Benchmark for Sr2B5O9(OH) (P21/c)

### Volume
| source | value | notes |
|---|---|---|
| r²SCAN | 10.75 Å³/atom | calculated |
| lab | 10.74 Å³/atom | 293 K, diffraction |